Simulation summary

Calculations on Ba6N2BiSb in P-6m2 with PBE (remark: doubtful) yield an average ε_∞ of 11.07 and a direction-averaged n(0) of 3.328.

Calculations on Al₆SbAs₅ in P31m with PBEsol yield an average ε_∞ of 10.05.

With PBEsol, we obtain for Y₄O₄TeSe in Cmmm an average ε_∞ of 6.772 and a direction-averaged n(0) of 2.602.

Calculations on wurtzite zinc monoxide with PBE (remark: doubtful) yield an average ε_∞ of 5.394 and a direction-averaged n(0) of 2.322. In the lab, it shows an electronic permittivity of 3.73 (wurtzite, 300 K, square of refractive index) and a refractive index of 2.029 (wurtzite, 300 K, one of two principal indices).

With PBEsol, we obtain for Sn₃GeO₈ in P2 (remark: doubtful) an average ε_∞ of 4.822 and a direction-averaged n(0) of 2.196.

Calculations on GeSiO4 in P2 with r²SCAN+D3(BJ)-ATM yield an average ε_∞ of 2.637 and a direction-averaged n(0) of 1.624.

Calculations on CsK3Tl4O4 in P1 with r2SCAN yield an average ε_∞ of 4.569 and a direction-averaged n(0) of 2.137.

With r2SCAN, we obtain for ellisite (Tl₃AsS₃) an average ε_∞ of 8.236 and a direction-averaged n(0) of 2.870.

With PBEsol, we obtain for magnesium aluminum selenide (MgAl₂Se₄) in Fd3̄m an average ε_∞ of 7.001, a direction-averaged n(0) of 2.646 and a n_e − n_o of 0.000.

Calculations on aluminum gallium hydride (AlGaH₆) in Imma with PBEsol yield an average ε_∞ of 4.823 and a direction-averaged n(0) of 2.196.

Calculations on B1 lithium chloride with r2SCAN yield an average ε_∞ of 2.827, a direction-averaged n(0) of 1.681 and a n_e − n_o of 0.000. As measured, it has an electronic permittivity of 2.78 and a refractive index of 1.663 (at 589 nm, grain immersion in white light).

With PBE+D3(BJ), we obtain for KB₃H₃ in Fm3̄m an average ε_∞ of 2.903, a direction-averaged n(0) of 1.704 and a n_e − n_o of 0.000.

Calculations on B3 beryllium selenide with PBE+D3(BJ) yield an average ε_∞ of 6.042, a direction-averaged n(0) of 2.458 and a n_e − n_o of 0.000. When it is measured, the electronic permittivity is 6.1.

With PBE, we obtain for Ga₂Al₄SbPAs₄ in C222 (remark: doubtful) an average ε_∞ of 11.38 and a direction-averaged n(0) of 3.373.

Calculations on BaSrHfTiO6 in Pmmm with PBE yield an average ε_∞ of 5.373 and a direction-averaged n(0) of 2.318.

Calculations on vacancy-ordered double perovskite cesium chlorostannate with PBEsol yield an average ε_∞ of 2.977, a direction-averaged n(0) of 1.725 and a n_e − n_o of 0.000. Experiment gives it a refractive index of 1.672 (cubic, at 589 nm).